Computed values

Stillinger-Weber (force field) run on Zn2SeTe (P3m1, No. 156) finished: volume = 25.6 Å³ per atom
PET-OMat-S (machine-learned potential) run on La2FeAlO6 (P4/mmm, No. 123) finished: volume = 11.3 Å³ per atom
GGA-PBEsol run on Ga4AlPAs4 (R3m, No. 160), -2% biaxial strain parallel to (0001) finished: volume = 21.5 Å³ per atom
PET-MAD-S 1.6+D3(BJ) (machine-learned potential) run on MoSSe (P-3m1, No. 164) finished: volume = 19.2 Å³ per atom
SevenNet-l3i5+D3(BJ) (machine-learned potential) run on LuScTaNbO8 (P2, No. 3), +4.5% biaxial strain parallel to (010) finished: volume = 12.7 Å³ per atom
non-SCC DFTB (tight binding) run on low cristobalite (SiO2), pressure: 8 GPa finished: volume = 10.0 Å³ per atom [observed: SiO2 (P41212) at ambient pressure: volume 14.40 Å³/atom (338 K, diffraction)]
PET-OMat-S (machine-learned potential) run on MnNi6Al (P4/mmm, No. 123) finished: volume = 11.2 Å³ per atom
GGA-PBE run on ε-Ag2V4O11 finished: volume = 12.5 Å³ per atom [observed: volume 12.13 Å³/atom (diffraction)]